Computed values

Ge₂SSb₂SeTe₃ [Cm, no. 8], P = 8 GPa | r²SCAN | lattice constant a 12.57 Å | lattice constant b 5.638 Å | lattice constant c 8.904 Å | density 6.513 g/cm³ | mean distance to the nearest neighbour 2.672 Å | shortest distance from S to its first shell of neighbours 2.559 Å
Pt5S7Se3 [P3m1], +1.6% uniaxial strain along [1-100] | rev-vdW-DF2 | lattice constant a 3.677 Å | lattice constant c 24.52 Å | density 8.396 g/cm³ | mean distance to the nearest neighbour 2.443 Å | shortest distance from S to its first shell of neighbours 2.417 Å | longest distance from S to its first shell of neighbours 2.441 Å
ScGaN$_{2}$ [P4/mmm], (001)-plane biaxial strain: +3% | GGA-PBE | lattice constant a 3.209 Å | lattice constant c 4.338 Å | density 5.303 g/cm³ | mean distance to the nearest neighbour 2.169 Å | shortest distance from Sc to its first shell of neighbours 2.169 Å | longest distance from Sc to its first shell of neighbours 2.269 Å
CaCl2, sheet | r²SCAN | lattice constant a 4.098 Å | mean distance to the nearest neighbour 2.752 Å | height between the outermost atoms 2.813 Å | shortest distance from Ca to its first shell of neighbours 2.752 Å | longest distance from Ca to its first shell of neighbours 2.752 Å
Ge$_{2}$As$_{2}$Te$_{5}$ [P$\bar{3}$m1], +1% strain applied along the [11$\bar{2}$0] axis | rev-vdW-DF2 | lattice constant a 4.158 Å | lattice constant c 16.56 Å | density 6.211 g/cm³ | mean distance to the nearest neighbour 2.915 Å | shortest distance from Ge to its first shell of neighbours 2.954 Å | longest distance from Ge to its first shell of neighbours 2.991 Å; vs experiment: unstrained Ge2As2Te5 (trigonal, P-3m1): a = 4.084, c = 17.01 Å, density = 6.3 g/cm³ (X-ray density)
hcp Ni | GGA-PBE | lattice constant a 2.483 Å | lattice constant c 4.088 Å | density 8.931 g/cm³ | mean distance to the nearest neighbour 2.483 Å; vs experiment: a = 2.495, c = 4.048 Å (hcp, 298 K); Ni (fcc, Fm-3m): density = 8.9 g/cm³ (298 K)
Sn$_{2}$SSe [Pmn2$_{1}$], +0.5% strain applied along the [001] axis | rev-vdW-DF2 | lattice constant a 4.104 Å | lattice constant b 11.51 Å | lattice constant c 4.418 Å | density 5.545 g/cm³ | mean distance to the nearest neighbour 2.714 Å | shortest distance from S to its first shell of neighbours 2.639 Å
Ag$_{2}$MnSiO$_{4}$ [P$\bar{3}$m1], (0001)-plane biaxial strain: +4.5% | PBE+D3(BJ) | lattice constant a 2.887 Å | lattice constant c 15.15 Å | density 5.509 g/cm³ | mean distance to the nearest neighbour 2.070 Å | shortest distance from Si to its first shell of neighbours 1.875 Å | longest distance from Si to its first shell of neighbours 1.875 Å
Ba2TaRuO6 [P4/mmm] | r²SCAN | lattice constant a 4.070 Å | lattice constant c 8.112 Å | density 8.066 g/cm³ | mean distance to the nearest neighbour 2.156 Å | shortest distance from Ta to its first shell of neighbours 1.957 Å | longest distance from Ta to its first shell of neighbours 2.035 Å
TaNbCo6 [P4/mmm] | DFT-LDA | lattice constant a 3.558 Å | lattice constant c 7.116 Å | density 11.57 g/cm³ | mean distance to the nearest neighbour 2.515 Å
K2PdCl4 [P4/mmm], +0.75% biaxial strain in the (001) plane | r²SCAN | lattice constant a 7.115 Å | lattice constant c 4.061 Å | density 2.637 g/cm³ | mean distance to the nearest neighbour 2.582 Å | shortest distance from Pd to its first shell of neighbours 2.319 Å | longest distance from Pd to its first shell of neighbours 2.319 Å; vs experiment: unstrained K2PdCl4 (P4/mmm): a = 7.075, c = 4.112 Å (single crystal, X-ray diffraction), density = 2.67 g/cm³ (298 K)
β-HGaO2 [Pmn21] | r²SCAN | lattice constant a 2.966 Å | lattice constant b 4.338 Å | lattice constant c 4.906 Å | density 5.406 g/cm³ | mean distance to the nearest neighbour 1.380 Å | shortest distance from Ga to another atom 1.942 Å; vs experiment: HGaO2 (orthorhombic, Pnma): density = 5.2 g/cm³
WMo$_{2}$VS$_{8}$ [Imm2], (010)-plane biaxial strain: -3.6% | r2SCAN+D3(BJ) | lattice constant a 3.056 Å | lattice constant b 24.64 Å | lattice constant c 5.296 Å | density 5.689 g/cm³ | mean distance to the nearest neighbour 2.353 Å | shortest distance from S to its first shell of neighbours 2.315 Å
SnSiGe$_{2}$ [Pmm2], (010)-plane biaxial strain: -1% | r²SCAN | lattice constant a 4.083 Å | lattice constant b 4.159 Å | lattice constant c 17.36 Å | density 4.935 g/cm³ | mean distance to the nearest neighbour 2.489 Å | shortest distance from Sn to its first shell of neighbours 2.557 Å
W2MoSi6 [C222], +3% biaxial strain in the (001) plane | GGA-PBEsol | lattice constant a 4.713 Å | lattice constant b 8.171 Å | lattice constant c 6.475 Å | density 8.419 g/cm³ | mean distance to the nearest neighbour 2.543 Å | shortest distance from W to its first shell of neighbours 2.560 Å
MoSi2-type Hf$_{2}$Cu [I4/mmm], +2.4% strain applied along the [001] axis | GGA-PBEsol | lattice constant a 3.109 Å | lattice constant c 11.27 Å | density 12.82 g/cm³ | mean distance to the nearest neighbour 2.817 Å | shortest distance from Cu to its first shell of neighbours 2.817 Å | longest distance from Cu to its first shell of neighbours 3.109 Å; vs experiment: unstrained Hf2Cu (I4/mmm): a = 3.17, c = 11.133 Å (X-ray powder diffraction)